First-principles data

niobium phosphide (No. 109) was studied in DFT-PBE, where its shear modulus (Hill average) equals 109.1 GPa, its Young's modulus (Hill average) equals 274.4 GPa, its elastic constant C11 equals 326.4 GPa, its elastic constant C12 equals 151.0 GPa, its elastic constant C13 equals 123.3 GPa and its elastic constant C33 equals 263.4 GPa. In the lab, it shows a C11 of 350 GPa (tetragonal non-centrosymmetric, single crystal, 77 K, ultrasound pulse-echo) and a C33 of 280 GPa (tetragonal, 1.8 K, ultrasound pulse-echo with density).

ordered PbS0.5Se0.5 (No. 123) was studied in DFT (LDA), where its shear modulus (Hill average) equals 33.05 GPa, its Young's modulus (Hill average) equals 84.05 GPa, its elastic constant C11 equals 104.2 GPa, its elastic constant C12 equals 66.22 GPa, its elastic constant C13 equals 13.76 GPa and its elastic constant C33 equals 156.2 GPa.

Within DFT-PBEsol, B2SbAs (P-4m2) is found to have a shear modulus (Hill average) of 101.6 GPa, a Young's modulus (Hill average) of 237.8 GPa, an elastic constant C11 of 266.7 GPa, an elastic constant C12 of 23.69 GPa and an elastic constant C13 of 67.41 GPa.

Within PET-MAD-S 1.6 (machine-learned potential), GaIn2P2As (No. 164) is found to have a shear modulus (Hill average) of 17.39 GPa, a Young's modulus (Hill average) of 48.47 GPa, an elastic constant C11 of 93.25 GPa, an elastic constant C12 of 84.12 GPa, an elastic constant C13 of 51.48 GPa and an elastic constant C33 of 121.6 GPa.

Within DFT-PBEsol, titanium orthosilicate (No. 82) is found to have a shear modulus (Hill average) of 25.29 GPa, a Young's modulus (Hill average) of 69.97 GPa, an elastic constant C11 of 138.3 GPa, an elastic constant C12 of 70.85 GPa and an elastic constant C13 of 89.67 GPa.

Within DFT-r2SCAN, zinc-blende boron phosphide is found to have a shear modulus (Hill average) of 175.4 GPa, a Young's modulus (Hill average) of 391.6 GPa, an elastic constant C11 of 363.6 GPa, an elastic constant C12 of 73.55 GPa and an elastic constant C44 of 199.2 GPa. In the lab, it shows a shear modulus of 136 GPa, a Young's modulus of 324 GPa, a C11 of 354 GPa (single crystal, picosecond interferometry at room temperature), a C12 of 100 GPa (293 K) and a C44 of 190 GPa (single crystal, picosecond interferometry at room temperature).

Within PET-OMat-S (machine-learned potential), ordered SiS0.5Se1.5 (No. 5) is found to have a shear modulus (Hill average) of 14.16 GPa, a Young's modulus (Hill average) of 34.12 GPa, a Poisson's ratio (Hill average) of 0.205, a longitudinal speed of sound in a polycrystal of 3.363 km/s, a transverse speed of sound in a polycrystal of 2.049 km/s and an elastic Debye temperature of 225.5 K.

tetragonal indium monotelluride (No. 140) was studied in DFT-PBE (remark: doubtful), where its shear modulus (Hill average) equals 11.89 GPa, its Young's modulus (Hill average) equals 29.66 GPa, its elastic constant C11 equals 29.78 GPa, its elastic constant C12 equals 12.51 GPa, its elastic constant C13 equals 11.41 GPa and its elastic constant C33 equals 49.88 GPa.

Within DFT-r2SCAN, GeTiO4 (No. 216) is found to have a shear modulus (Hill average) of 22.60 GPa, a Young's modulus (Hill average) of 63.49 GPa, an elastic constant C11 of 129.7 GPa, an elastic constant C12 of 101.6 GPa and an elastic constant C44 of 31.13 GPa.

Within PET-OMAD-S+D3(BJ) (machine-learned potential), ordered AlAs0.75Sb0.25 (No. 160) is found to have a shear modulus (Hill average) of 32.53 GPa, a Young's modulus (Hill average) of 83.84 GPa, an elastic constant C11 of 113.5 GPa, an elastic constant C12 of 44.27 GPa, an elastic constant C13 of 37.86 GPa and an elastic constant C33 of 128.9 GPa.

MnLiAs (No. 129) was studied in DFT-PBEsol, where its shear modulus (Hill average) equals 32.86 GPa, its Young's modulus (Hill average) equals 79.27 GPa, its largest spin moment on one atom equals 2.931 μB, its Poisson's ratio (Hill average) equals 0.206, its longitudinal speed of sound in a polycrystal equals 4.262 km/s and its transverse speed of sound in a polycrystal equals 2.593 km/s. When MnLiAs (P4/nmm) is measured, the ordered moment is 3.72 μB (for Mn, at 1.6 K, by neutron diffraction, on a powder).

Within DFT-PBE, GaBNP (No. 156) is found to have a shear modulus (Hill average) of 118.6 GPa, a Young's modulus (Hill average) of 283.3 GPa, an elastic constant C11 of 334.1 GPa, an elastic constant C12 of 69.26 GPa and an elastic constant C13 of 43.48 GPa.

Within PET-MAD-S 1.6 (machine-learned potential), ordered Zr5Al0.5Ga0.5Sb3 (No. 162) is found to have a shear modulus (Hill average) of 58.63 GPa, a Young's modulus (Hill average) of 147.5 GPa, an elastic constant C11 of 187.3 GPa, an elastic constant C12 of 63.21 GPa, an elastic constant C13 of 55.83 GPa and an elastic constant C33 of 189.8 GPa.

Bi2SnMg (No. 160) was studied in PET-MAD-S 1.6 (machine-learned potential), where its shear modulus (Hill average) equals 10.11 GPa, its Young's modulus (Hill average) equals 27.18 GPa, its elastic constant C11 equals 55.35 GPa, its elastic constant C12 equals 31.44 GPa, its elastic constant C13 equals 17.25 GPa and its elastic constant C33 equals 34.20 GPa.

Within PET-OMat-S (machine-learned potential), TiSiC2 (No. 8) is found to have a shear modulus (Hill average) of 68.50 GPa, a Young's modulus (Hill average) of 181.9 GPa, a Poisson's ratio (Hill average) of 0.327, a longitudinal speed of sound in a polycrystal of 8.747 km/s, a transverse speed of sound in a polycrystal of 4.431 km/s and an elastic Debye temperature of 647.8 K.

Within rev-vdW-DF2, ordered MoSe0.5Te1.5 (No. 156) is found to have a shear modulus (Hill average) of 28.19 GPa, a Young's modulus (Hill average) of 68.95 GPa, an elastic constant C11 of 132.0 GPa, an elastic constant C12 of 34.85 GPa and an elastic constant C13 of 12.19 GPa.

ordered Mg0.5Cd0.25Zn0.25O (No. 5) was studied in MACE-MPA-0 (machine-learned potential), where its shear modulus (Hill average) equals 66.44 GPa, its Young's modulus (Hill average) equals 172.6 GPa, its highest zone-centre vibration of the computed cell equals 574.2 cm⁻¹, its energy relative to the R-3m order equals 12.00 meV/atom, its Poisson's ratio (Hill average) equals 0.299 and its longitudinal speed of sound in a polycrystal equals 6.430 km/s.

Within PET-OMat-S (machine-learned potential), Pt2Ni3Cu5 (C2/m) is found to have a shear modulus (Hill average) of 71.08 GPa, a Young's modulus (Hill average) of 188.9 GPa, a Poisson's ratio (Hill average) of 0.329, a longitudinal speed of sound in a polycrystal of 4.828 km/s, a transverse speed of sound in a polycrystal of 2.439 km/s and an elastic Debye temperature of 352.8 K.

Al5HgCu3Mn3 (No. 99) was studied in MACE-MPA-0 (machine-learned potential), where its shear modulus (Hill average) equals 34.91 GPa, its Young's modulus (Hill average) equals 94.20 GPa, its elastic constant C11 equals 158.6 GPa, its elastic constant C12 equals 79.73 GPa, its elastic constant C13 equals 101.0 GPa and its elastic constant C33 equals 99.51 GPa.

Zn6ZrSrGe3 (No. 174) was studied in PET-MAD-S 1.6 (machine-learned potential), where its shear modulus (Hill average) equals 44.42 GPa, its Young's modulus (Hill average) equals 112.8 GPa, its elastic constant C11 equals 154.2 GPa, its elastic constant C12 equals 55.16 GPa, its elastic constant C13 equals 50.08 GPa and its elastic constant C33 equals 120.4 GPa.

Within DFT-PBEsol, spinel CdLu2S4 is found to have a shear modulus (Hill average) of 24.51 GPa, a Young's modulus (Hill average) of 66.18 GPa, an elastic constant C11 of 95.24 GPa, an elastic constant C12 of 62.63 GPa, an elastic constant C44 of 32.21 GPa and a Poisson's ratio (Hill average) of 0.350.

Within MACE-MPA-0 (machine-learned potential), AlPt3 (Pm-3m) (on the lattice of MnPt3) is found to have a shear modulus (Hill average) of 84.38 GPa, a Young's modulus (Hill average) of 225.2 GPa, an elastic constant C11 of 300.5 GPa, an elastic constant C12 of 190.4 GPa, an elastic constant C44 of 112.3 GPa and a Poisson's ratio (Hill average) of 0.335.

Within DFT (LDA), 2H-cadmium iodide (No. 164) is found to have a shear modulus (Hill average) of 11.15 GPa, a Young's modulus (Hill average) of 28.63 GPa and an energy relative to the R-3m structure of -0.62 meV/atom. Experimentally, it has a shear modulus of 8.51 GPa (CdI2 type, 298 K, Hill average of single-crystal elastic constants, Brillouin scattering).

CuMgSSe (No. 156) was studied in MACE-MPA-0 (machine-learned potential), where its shear modulus (Hill average) equals 10.59 GPa, its Young's modulus (Hill average) equals 29.81 GPa, its elastic constant C11 equals 74.21 GPa, its elastic constant C12 equals 51.16 GPa, its elastic constant C13 equals 40.27 GPa and its elastic constant C33 equals 75.10 GPa.